DFT results

A (001)-oriented surface of orthorhombic Sn (Cmce, no. 64) (6.5 Å film) was studied in PBE, where its workfunction equals 4.1 eV. As measured, Sn (A5, I41/amd) has a work function of 4.31 eV (photoelectric).
Within HSEsol, a (10-10)-oriented surface of hexagonal CSn (P6_3mc, no. 186) (6.2 Å film, hydrogen-capped) is found to have a calculated Eg^dir of 3.097 eV.
Within rev-vdW-DF2, a nanosheet of rhombohedral Bi2SeTe2 (R-3m, no. 166) (2 layers) is found to have a VBM depth below vacuum of 5.3 eV.
Within PBEsol, the point defect Hf_Ti (next to 2 C and 4 N) in tetragonal C2N3Ti5 (I4/mmm, no. 139) (20% Hf) is found to have an average DOS within approximately ±0.4 eV of the Fermi level of 0.316 states/eV per atom.
tetragonal HfSSi (P4/nmm, no. 129) was studied in PET-MAD-S 1.6+D3(BJ) (machine-learned potential), where its volume per atom equals 16 Å^3/atom. Measurements on it find a volume of 16.52 Å³/atom (diffraction).
Within PBEsol, the point defect P_In^× in cubic InP (F-43m, no. 216) (32-atom cell) is found to have a mean outward relaxation of the nearest neighbours around the defect of -0.117 Å and a maximum host-atom displacement of 0.117 Å.
Within Stillinger-Weber (force field), a (110)-oriented surface of orthorhombic ordered Cd0.5Hg0.5Se (Pmn2_1, no. 31) (11.4 Å film) is found to have a γ_surf of 0.6 J/m2.
Within LDA, a nanosheet of rhombohedral ordered In0.5Ga0.5S (R3m, no. 160) (3 layers) is found to have a cleavage energy of 0.2 J/m2.
A (0001)-oriented surface of α-quartz O2Si (P3_221, no. 154) (5.5 Å film) was studied in RPBE, where its E_vac − E_CBM equals 4.5 eV. In the lab, O2Si (phase not stated) shows an electron affinity of 0.9 eV.
Within HSE06, monoclinic NbO8ScTaY (P2, no. 3) is found to have a calculated E_gap of 5.3 eV.
Within r2SCAN, the point defect Au_Cu in cubic Cu2ErY (Fm-3m, no. 225) (1 in 16) (remark: doubtful: it includes the strain energy of another functional's geometry) is found to have an energy of substitution of -1.4 eV.
Within MACE-MPA-0 (machine-learned potential), a (110)-oriented surface of CsCl-type CeTe (8.0 Å film) is found to have a γ_surf of 0.6 J/m2.
monoclinic Ga2In4S3Se3 (Cm, no. 8) was studied in PET-OMat-S+D3(BJ) (machine-learned potential), where its bulk modulus K equals 27 GPa.
A (110) surface slab of BiNa (about 7 Å thick ({100} on the underlying cubic axes), with Rb for the outermost Na) was studied in PBE, where its avg. NN distance rNN equals 3.451 Å, its distance between the outermost atomic planes equals 7.227 Å and its substituent–host nearest-neighbor distance in the film equals 3.705 Å.
The (10-10) surface of wurtzite AlSb (P63mc) (15.1 Å film) was studied in PBE+D2, where its E_vac − E_CBM equals 3.8 eV. In experiments on AlSb (zincblende, F-43m), the electron affinity is 3.64 eV (300 K).
Within HSE06, Cd5HgS3TeSe2 (Pm) is found to have a calculated E_gap of 0.9 eV.
Within HSE06+D3(BJ)-ATM, the point defect V_Te^× (site 4 of 5) in monoclinic BiSb3SeTe5 (Cm, no. 8) (30-atom cell) is found to have a calculated largest Eg near the Fermi energy of 0.337 eV and a calculated HOMO-LUMO energy gap ΔEHL of 0.337 eV.
Within PBEsol, orthorhombic Al2Cu (Immm, no. 71) is found to have an average DOS within approximately ±0.2 eV of the Fermi level of 0.357 states/eV per atom.
Within WC, the point defect Ca_Ba (12-fold site) in trigonal Ba3Nb2O9Sr (P-3m1, no. 164) (1 in 6) (remark: doubtful: it includes the strain energy of another functional's geometry) is found to have an energy of substitution of 0.9 eV.
Within RPBE+D3, a (100)-oriented surface of rutile O2Sn (P4_2/mnm, no. 136) (7.2 Å film) is found to have a γ_surf of 1.2 J/m2.
berlinite AlO4P (P3_121, no. 152) was studied in PBE, where its D_calc equals 2.451 g/cm³, its avg. NN distance rNN equals 1.574 Å, its unit-cell parameter a equals 5.061 Å, its lattice constant c equals 11.17 Å and its mean Al–neighbor distance (4 nearest neighbors) equals 1.753 Å. As measured, it has a density of 2.618 g/cm³ (berlinite (α-quartz type), 298 K, X-ray diffraction) and a = 4.94, c = 10.95 Å (α).
Within HSE06@PBE, orthorhombic ordered Ba0.5Sr0.5Hf0.5Zr0.5O3 (Pmmm, no. 47) is found to have a calculated E_gap of 5.3 eV.
Within Stillinger-Weber (force field), a (110)-oriented surface of beta-HgS (8.3 Å film) is found to have a γ_surf of 0.7 J/m2.
Within PBE+D3(BJ), a nanosheet of 1T-S2Ta (P-3m1, no. 164) (1 layer) is found to have an E_form of -1.1 eV per atom.
The (100) surface of tetragonal SrTiO3 (I4/mcm) (8.3 Å film) was studied in PBE, where its γ_surf equals 0.9 J/m2.
Within PBEsol, the (110) surface of MnCo2Ge (Fm-3m) (4.0 Å film) is found to have a total magnetic moment per atom of 1.1 μB/atom.
Within PBEsol+D3(BJ), a neutral O interstitial in Ga3AlN4 (Pm) (32-atom cell, from the pure elements) (remark: doubtful: it includes the strain energy of another functional's geometry) is found to have a defect formation energy of 1.0 eV.
rhombohedral In2NP (R3m, no. 160) was studied in PBEsol, where its average DOS within approximately ±0.4 eV of the Fermi level equals 0.109 states/eV per atom.
Within MACE-MPA-0 (machine-learned potential), rock-salt CdS (Fm-3m, no. 225) is found to have a bulk modulus K of 71 GPa. Experimentally, CdS (P63mc) has a bulk modulus of 62 GPa.
Within r2SCAN, a neutral Ti vacancy in TiO2-II (Pbcn) (24-atom cell) is found to have a mean outward relaxation of the nearest neighbours around the defect of 0.151 Å and a maximum host-atom displacement of 0.334 Å.
The (110) surface of rock-salt ZrN (Fm-3m) (8.1 Å film) was studied in PBE, where its γ_surf equals 2.6 J/m2.
Within PBEsol, a (010)-oriented surface of orthorhombic GeMoSi (Fdd2, no. 43) (8.8 Å film) is found to have a γ_surf of 1.7 J/m2.